DFT (PBE) gives Ba2Ru2N3F3 [Fmm2] (+1.6% [100] uniaxial strain) a length of lattice vector a of 7.880 Å, a lattice constant c of 7.256 Å, a calculated density of 4.877 g cm⁻³, a mean nearest-neighbour distance of 2.229 Å, a shortest bond length from Ru to its first coordination sphere of 1.742 Å and a distance from Ru to its farthest first-shell neighbor of 1.858 Å.

DFT (PBE) gives YCoSi [Pnma] a ΔH_f of -0.73 eV per atom.

r2SCAN meta-GGA predicts that B1 lithium chloride (+2% equibiaxial strain in (001)) has an energy relative to the unstrained structure of 2.551 meV atom⁻¹ and a mean in-plane stress σ_∥ (positive = tensile) of 1.164 GPa.

DFT (PBEsol) predicts that Ga4AsSb3 [R3m] (+1.5% equibiaxial strain in (0001)) has an energy relative to the unstrained structure of 4.172 meV atom⁻¹ and a mean in-plane stress σ_∥ (positive = tensile) of 1.694 GPa.

In experiments on K2Te (Fm-3m), the volume is 45.15 Å³/atom (diffraction). PET-OMAD-S (machine-learned potential) predicts that antifluorite potassium telluride has a volume per atom of 44.2 Å^3/atom.

r2SCAN meta-GGA gives BaSrTi2O6 [I4mm] a conduction-band effective mass of 0.64 m0.

PET-OMat-S (machine-learned potential) gives Ca2TiSnO6 [P4/mmm] (P = 9 GPa) a volume per atom of 12.0 Å^3/atom.

r2SCAN+rVV10 gives CoPSe3 [R-3] (at 8 GPa) a length of lattice vector a of 6.072 Å, a lattice constant c of 16.35 Å, a calculated density of 6.239 g cm⁻³, a mean nearest-neighbour distance of 2.295 Å, a shortest bond length from P to its first coordination sphere of 2.201 Å and a distance from P to its farthest first-shell neighbor of 2.308 Å.

PBE+D3(BJ) predicts that VReSTe3 [P3m1] (at the lattice parameters of WReSTe3) has a near-Fermi-level density of states (DOS, window half-width ≈ 0.2 eV) of 0.819 states/eV per atom, a spin polarisation near the Fermi level of -18.89 % and a maximum site-projected spin moment of 0.356 μ_B.

DFT (PBE) gives In2NAs [R3m] (+1.5% equibiaxial strain in (11-20)) a strain along the (11-20) plane normal of -1.300 %.

SevenNet-l3i5 (machine-learned potential) predicts that Mo4Cr3N7 [C2/m] (remark: without LO-TO splitting) has a highest phonon wavenumber at q = 0 (without LO–TO splitting) of 686 cm⁻¹.

MEAM (force field) gives Co5Cu [P-62m] a volume per atom of 11.3 Å^3/atom.

PET-MAD-S 1.6 (machine-learned potential) predicts that 27R-silicon carbide (+0.8% [11-20] uniaxial strain) has an energy relative to the unstrained structure of 0.866 meV atom⁻¹ and a σ (uniaxial, tension positive) of 3.345 GPa.

DFT (PBE) gives Mg7Nb4V2 [R-3m] a length of lattice vector a of 5.325 Å and a lattice constant c of 29.34 Å.

MACE-MPA-0 (machine-learned potential) predicts that NbMoCN [P3m1] has a ΔH_f of -0.42 eV per atom.

Measurements on V3Sn (P63/mmc) find a volume of 15.99 Å³/atom (diffraction). PET-OMAD-S (machine-learned potential) gives D019 V3Sn [P63/mmc] a volume per atom of 15.0 Å^3/atom.

r2SCANh gives TiSiC2 [P3m1] (P = 6 GPa) a calculated E_g (direct) of 2.240 eV.

PBE+D3(BJ) gives YLuCl6 [C2] (+1% [100] uniaxial strain) a length of lattice vector a of 6.836 Å, a cell length b of 11.62 Å, a lattice constant c of 6.380 Å, a calculated density of 3.342 g cm⁻³, a mean nearest-neighbour distance of 2.601 Å and a shortest bond length from Cl to its first coordination sphere of 2.594 Å.

PBE+U gives Ga2V2O7 [Fd-3m] a net spin moment of 0.00 μ_B/atom.

Experiment gives unstrained TeO2 (paratellurite, P41212) a density of 5.99 g/cm³ (298 K). Experiment gives unstrained TeO2 (paratellurite, tetragonal, P41212) a = 4.81, c = 7.613 Å. DFT (PBEsol) predicts that α-TeO2 [P41212] (-3% biaxial strain in the (100) plane) has a lattice constant c of 7.224 Å, a calculated density of 6.305 g cm⁻³, a mean nearest-neighbour distance of 1.922 Å, a shortest bond length from O to its first coordination sphere of 1.921 Å, a distance from O to its farthest first-shell neighbor of 2.139 Å and a strain along the (100) plane normal of 3.228 %.

SevenNet-0 (machine-learned potential) predicts that Sc2InN3 [P-3m1] (remark: without LO-TO splitting) has a highest phonon wavenumber at q = 0 (without LO–TO splitting) of 569 cm⁻¹.

MACE-MPA-0 (machine-learned potential) gives Al2ScTaO7 [Cmmm] a lowest optical phonon frequency at Γ (imaginary shown as negative) of -313.6 cm⁻¹.

DFT (PBEsol) gives Li2FeP2S6 [P312] (+1.5% (0001) biaxial strain, out-of-plane dimension fixed) a net spin moment of 0.36 μ_B/atom.

DFT (PBE) gives SrAg4PbO4 [C2] (-1.5% equibiaxial strain in (010)) a calculated E_g (direct) of 1.966 eV.

DFT (PBE) predicts that PtV2P2Br2 [C2/m] (+2% uniaxial strain along [100]) has a volume per atom of 19.1 Å^3/atom.

revPBE gives Zn2PI [P-6m2] (P = 0.5 GPa) a N(E_F) of 0.178 states/eV per atom and a mean carrier speed at the Fermi energy of 4.373 10⁵ m/s.

DFT (PBEsol) gives Cd2SSe [P3m1] (at 2 GPa) a length of lattice vector a of 4.169 Å, a lattice constant c of 6.812 Å, a calculated density of 5.439 g cm⁻³, a mean nearest-neighbour distance of 2.527 Å, a shortest bond length from Se to its first coordination sphere of 2.587 Å and a distance from Se to its farthest first-shell neighbor of 2.613 Å.

PET-MAD-S 1.6 (machine-learned potential) gives YLuSi2O7 [C2] (-1.6% [001] uniaxial strain) an energy relative to the unstrained structure of 1.250 meV atom⁻¹ and a σ (uniaxial, tension positive) of -1.933 GPa.

rSCAN gives LiCa2InO4 [P4/mmm] a near-Fermi-level density of states (DOS, window half-width ≈ 0.2 eV) of 0.092 states/eV per atom.

r2SCAN meta-GGA gives a nanosheet of antimony triiodide (biaxial in-plane strain ε = -0.8%) an energy relative to the unstrained structure of 0.537 meV atom⁻¹ and a mean in-plane stress (σ_xx + σ_yy)/2 (negative in compression) of -0.163 N/m.

PET-OMat-S (machine-learned potential) predicts that TaNbP2 [P-6] (remark: without LO-TO splitting) has a highest phonon wavenumber at q = 0 (without LO–TO splitting) of 400 cm⁻¹.

HSE06@PBE predicts that CdB2HfO6 [R-3] (+2.4% equibiaxial strain in (0001)) has a calculated band gap of 5.46 eV.